First-principles data

Formula, Symmetry, Case, Theory, Remark, Result, lab value
trigonal WMoSTe3, "P3m1, No. 156", +2.4% [1-100] uniaxial strain, rev-vdW-DF2, -, "energy relative to the unstrained cell 5.633 meV/atom; uniaxial stress, positive in tension 2.999 GPa", -
Cr4C3N, Pm-3m, -, PBEsol, not the ground state, formation energy -0.07 eV/atom, -
Pt2In3Ga, P-4m2, +2% uniaxial strain along [100], LDA, -, volume 20.2 Å³/atom, -
orthorhombic Pb3SnTi2O9, "Cmmm, No. 65", -, MACE-MPA-0 (machine-learned potential), -, formation energy -2.13 eV/atom, -
BeCl2, P-3m1, -, GW (G0W0@PBE), -, computed smallest direct gap 8.515 eV, -
hexagonal BSbO4, "P6422, No. 181", -, PBE, -, mean electron effective mass 0.41 m_e, -
B2 TiCu, "Pm-3m, No. 221", initially CsCl-type, SevenNet-0 (machine-learned potential), -, volume 14.6 Å³/atom, TiCu (P4/mmm): volume = 14.08 Å³/atom (diffraction)
K2WBr3I3, R3m, -, PBE, -, volume 38.1 Å³/atom, -
orthorhombic Ta2O5, "Pbam, No. 55", under biaxial strain of -3% in the (001) plane, PBEsol, -, lowest optical phonon at the zone centre (negative if imaginary) -32.79 cm⁻¹; mean electronic relative permittivity 4.202; long-wavelength refractive index (mean over directions) 2.050, "unstrained Ta2O5 (phase not stated): electronic permittivity = 4.8, refractive index = 2.28 (at 400 nm)"
monoclinic TaNb3C2N2, "C2/m, No. 12", -, SevenNet-0 (machine-learned potential), -, formation energy -0.79 eV/atom, -
trigonal HgMg3S2Se2, "P3m1, No. 156", -, r²SCAN+D3(BJ), -, bulk modulus 56 GPa, -
Sr2FeBiO6, P4/mmm, -, PBEsol, -, volume 13.5 Å³/atom, -
NbW3CN3, Cm, -, PBE, -, shortest distance from Nb to its first shell of neighbours 2.200 Å; longest distance from Nb to its first shell of neighbours 2.227 Å, -
orthorhombic WMo2, "Fmmm, No. 69", under biaxial strain of +1% in the (100) plane, EAM (force field), -, "energy relative to the unstrained cell 5.123 meV/atom; mean in-plane stress, positive in tension 5.156 GPa", -
monoclinic GaAlSe3, "C2/m, No. 12", -, PBE+D3, -, computed band gap 0.15 eV, -
MnIn2O4, Fd-3m, +1.5% biaxial strain in the (001) plane, HSE06, -, net magnetic moment 0.00 μB/atom, -
ilmenite TiFeO3, -, under biaxial strain of +1.2% in the (0001) plane, MACE-MPA-0 (machine-learned potential), -, volume 11.2 Å³/atom, unstrained TiFeO3 (R-3): volume = 10.53 Å³/atom (diffraction)
AgBiPI, Pm, at 1.5 GPa, PBE, -, density of states within about 0.2 eV of the Fermi level 0.261 states/eV per atom, -
PtSe2, -, two-dimensional crystal, PBEsol, -, ionization energy 5.72 eV, -
MnSbO3, P4mm, -, rev-vdW-DF2, -, volume 12.3 Å³/atom, -
monoclinic SnGeSi2O8, "C2, No. 5", -, PBE, -, lattice constant a 7.292 Å; lattice constant b 7.273 Å; lattice constant c 7.361 Å; density 3.195 g/cm³; mean distance to the nearest neighbour 1.674 Å; β of the conventional cell 90.04 °, -
trigonal Mo2TiN3, "P-3m1, No. 164", under 1.5 GPa, PBEsol, -, lattice constant a 2.951 Å; lattice constant c 7.643 Å; density 8.117 g/cm³; mean distance to the nearest neighbour 2.107 Å; mean distance from the Ti site to its 6 nearest neighbours 2.068 Å, -
cubic In2Ge2O7, "Fd-3m, No. 227", under biaxial strain of +1% in the (001) plane, r²SCAN, -, mean electron effective mass 0.21 m_e, -
BiCl3, -, two-dimensional crystal, r²SCAN, -, mean electron effective mass 0.76 m_e, -